LAK run on Ge2N2O (Cmc2_1) finished: theoretical electronic band gap = 3.6 eV
LDA run on InAl2N3 (indium aluminum nitride) (Cmc2_1) finished: theoretical maximum gap around the Fermi energy = 2.060 eV, theoretical electronic gap between occupied and empty levels = 2.060 eV
HSE06@PBE run on intermetallic SrCaHgSn (I-4m2) finished: theoretical electronic band gap = 0.5 eV
HSE06 run on BaHfN2 (barium hafnium nitride) (R3m) finished: theoretical electronic band gap = 2.7 eV [experimental value: BaHfN2 (P4/nmm): band gap = 2.17 eV (polycrystal, optical absorption edge)]
r²SCAN run on TaNbW2S8, sheet finished: vacuum work function = 6.0 eV
SevenNet-l3i5 (machine-learned potential) run on Fe5CuPd2N2 (I4/mmm) finished: K0 = 128 GPa
LDA run on YSc2AlN4 (yttrium scandium aluminum nitride) (Cm), oxygen incorporated on the nitrogen sublattice (O(N)) (next to 1 Al, 4 Sc and 1 Y), 1 in 16 (remark: doubtful: it includes the strain energy of another functional's geometry) finished: substitutional energy = -3.1 eV
r²SCAN run on β-tungsten monoboride (Cmcm), (001) facet, 10.9 Å film finished: vacuum work function = 4.5 eV